First-principles data

GGA-PBEsol predicts that rhombohedral sodium gallate [R-3m, #166] has a computed VBM–CBM gap of 3.18 eV.
GGA-PBEsol gives Cu2In2S3Se [C2] a mass density of 5.114 g/cm3, an average distance from each atom to its closest neighbor of 2.350 Å, a cell length a of 12.49 Å, a cell length b of 5.556 Å, a lattice constant c of 5.552 Å and a cell angle beta (conventional cell) of 116.3 deg.
GFN1-xTB (tight binding) gives In2GaAlP4 [I-4] (-2% biaxial strain in the (100) plane) a cell volume per atom of 23.4 Å3/atom.
LDA gives tetragonal hafnium dioxide ((001)-plane biaxial strain: -2.4%) a computed lowest direct band-gap energy E_dir of 4.543 eV. When unstrained HfO2 (phase not stated) is measured, the smallest direct gap is 5.9 eV.
GGA-PBE predicts that AlSb [F-43m] has a VRH shear modulus G of 29.22 GPa, an E_VRH of 73.09 GPa, an elastic modulus C11 of 76.51 GPa, an elastic modulus C12 of 35.12 GPa and an elastic modulus C44 of 36.81 GPa. Experimentally, it has a shear modulus of 32.5 GPa (isotropic average), a Young's modulus of 83 GPa (polycrystal, 298 K), a C11 of 89.4 GPa (ZnS type, single crystal, adiabatic), a C12 of 44.27 GPa (single crystal, 300 K) and a C44 of 41.55 GPa (sphalerite, 300 K, ultrasonic wave propagation).
r²SCAN predicts that Zr3GeO8 [Pmmm] has a cell length a of 3.174 Å, a cell length b of 6.714 Å, a lattice constant c of 6.807 Å, a mass density of 5.429 g/cm3, an average distance from each atom to its closest neighbor of 2.023 Å and a shortest Zr nearest-neighbour distance of 2.052 Å.
PW91 gives rutile vanadium dioxide [P4_2/mnm, #136] (FM ordering) a cell volume per atom of 10.0 Å3/atom. Measurements on VO2 (P42/mnm) find a volume of 9.77 Å³/atom (diffraction).
GGA-PBE gives orthorhombic W2IrAg intermetallic [Pmm2, #25] a maximum distance from Ir to its first-shell neighbors of 2.873 Å.
r²SCAN predicts that Pb2ZrTiO6 [Imm2] (+2.25% shear strain between [001] and [010]) has an average distance from each atom to its closest neighbor of 2.049 Å, a shortest O nearest-neighbour distance of 1.885 Å and a maximum distance from O to its first-shell neighbors of 2.150 Å.
EAM (force field) predicts that Fe4Pd [I4/mmm] has a lowest zone-center optical phonon frequency (negative if imaginary) of 136.2 1/cm.
GGA-PBE gives a freestanding sheet of molybdenum(IV) sulfide (uniaxial strain εxx = +3%, x ∥ shortest lattice vector) a conduction-band effective mass of 0.43 mₑ.
GGA-PBEsol gives hexagonal cerium nickel silicide Ce2NiSi3 [P-6m2, #187] (uniaxially strained by +1.5% along [11-20]) (remark: doubtful) a density of electronic states g(E) within roughly 0.2 eV on either side of the Fermi level of 1.031 states/eV per atom.